DFT results

Q: What does PET-OMat-S (machine-learned potential) give for I3PbRb (space group I4/mcm, no. 140)?
A: The atomic volume is 49.1 A^3/atom.

Task: estimate the DFT (PBEsol) result for AgAl3Ge2Mg3 (space group P-62m, no. 189) (remark: without LO-TO splitting).
Answer: highest optical phonon frequency at Γ 309 cm⁻¹

Task: estimate the DFT (PBEsol) result for AgCu2GaO4 (space group I-42m).
Answer: bulk modulus B0 122 GPa

Q: What does r2SCAN meta-GGA give for Cu5Mo (space group Cmmm, no. 65) (constrained to the MoNi5 lattice)?
A: The lowest zone-center optical phonon frequency (negative if imaginary) is 161.5 cm⁻¹.

Task: estimate the rev-vdW-DF2 result for HfSe3Te3Zr2 (space group P3m1, no. 156) (at 3 GPa).
Answer: electronic DOS in a window of about ±0.2 eV centered on the Fermi energy 0.274 states/eV per atom

Q: What does r2SCAN meta-GGA give for CdLi2Te4Th (space group P2/m, no. 10) (remark: without LO-TO splitting)?
A: The highest optical phonon frequency at Γ is 251 cm⁻¹.

Task: estimate the MACE-MPA-0 (machine-learned potential) result for AgCuAl2O4 (space group P-6m2).
Answer: heat of formation -2.15 eV/atom

Q: What does DFT (PBEsol) give for Hf2WAl3 (space group R-3m)?
A: The heat of formation is -0.34 eV/atom.

Q: What does r2SCAN meta-GGA give for Ga4Sb2SnTe (space group I-42m, no. 121)?
A: The effective mass of electrons is 0.02 m_0.

Q: What does optB88-vdW give for Cr3Si-type HgZr3?
A: The calculated band gap is 0.00 eV.

Q: What does r2SCAN meta-GGA give for BaO6SrTaTl (space group F-43m, no. 216) (remark: doubtful)?
A: The reciprocal of the direction-averaged inverse hole effective mass is 0.626 m_0.

Task: estimate the r2SCAN meta-GGA result for Ge8Pb3Si (space group P1, no. 1).
Answer: atomic volume 26.7 A^3/atom

Q: What does r2SCAN meta-GGA give for Ta2V5 (space group I4/mmm, no. 139) (constrained to the Ta2Nb5 lattice) (remark: without LO-TO splitting)?
A: The highest optical phonon frequency at Γ is 177 cm⁻¹.

Task: estimate the DFT-LDA result for TaTe4Tl3 (space group I-43m, no. 217).
Answer: calculated Eg (direct) 1.200 eV

Q: What does PET-OMat-S+D3(BJ) (machine-learned potential) give for ITeY (space group P4/nmm, no. 129)?
A: The elastic modulus C44 is 6.09 GPa and the Poisson's ratio (Hill) is 0.380.

In experiments on unstrained AlB2Mn2 (Cmmm), the volume is 9.35 Å³/atom (diffraction).
Task: estimate the HSE06 hybrid DFT result for AlB2Mn2 MAB phase (space group Cmmm, no. 65) (biaxially strained by +3% in the (001) plane) (remark: doubtful: it relaxed to a cell whose proportions differ from the given one's by over 8%).
Answer: atomic volume 10.5 A^3/atom